compound; symmetry; system; functional; remark; highest zone-center phonon frequency [cm-1]; experimental value
rock-salt NaBr; Fm-3m; +1.5% biaxial strain in the (111) plane; GGA-PBE; without LO-TO splitting; 123; NaBr (Fm-3m): highest zone-centre phonon = 135 cm⁻¹ (film, far-infrared transmission)
RuNbN2Br2; P-6m2, No. 187; -; PET-OMat-S (machine-learned potential); "doubtful: it relaxed to a cell whose proportions differ from the given one's by over 8%; without LO-TO splitting"; 766; -
alpha-GeS; -; -; rev-vdW-DF2; without LO-TO splitting; 314; -
WVC2; P-6m2, No. 187; -; GGA-PBE; without LO-TO splitting; 739; -
CaPbF4; R-3m; -; SevenNet-l3i5 (machine-learned potential); without LO-TO splitting; 309; -
Zr2N2S; P-3m1, No. 164; -; PET-OMat-S+D3(BJ) (machine-learned potential); without LO-TO splitting; 590; -
GaInSeTe; P-3m1, No. 164; +1% biaxial strain parallel to (0001); r2SCAN+rVV10; without LO-TO splitting; 253; -
NbZr2HfO8; I-4, No. 82; -; MACE-MPA-0 (machine-learned potential); without LO-TO splitting; 651; -
rutile HfO2; -; -; DFT-LDA; without LO-TO splitting; 818; HfO2 (P21/c): highest zone-centre phonon = 773 cm⁻¹ (Raman scattering)
Pt2Ti2SiGe; P-4m2, No. 115; -; PET-OMAD-S (machine-learned potential); without LO-TO splitting; 341; -
B20 CoSi; P213; +3.6% biaxial strain in the (001) plane; GGA-PBEsol; without LO-TO splitting; 429; unstrained CoSi (P213): highest zone-centre phonon = 420 cm⁻¹ (single crystal, infrared reflectivity)
CaZn3O4; Amm2; -; GGA-PBE; without LO-TO splitting; 563; -
H4MgZnO4; C2/m; -; PBE+D3(BJ); without LO-TO splitting; 3729; -
TiSiC2; R3m, No. 160; -; r²SCAN; without LO-TO splitting; 769; -
Tl2TeCl6; Fm-3m, No. 225; -2% uniaxial deformation along [001]; PET-MAD-S 1.6 (machine-learned potential); without LO-TO splitting; 304; -
antifluorite Na2S; -; +1.6% biaxial strain in (001), no Poisson relaxation; PET-OMat-S (machine-learned potential); without LO-TO splitting; 177; -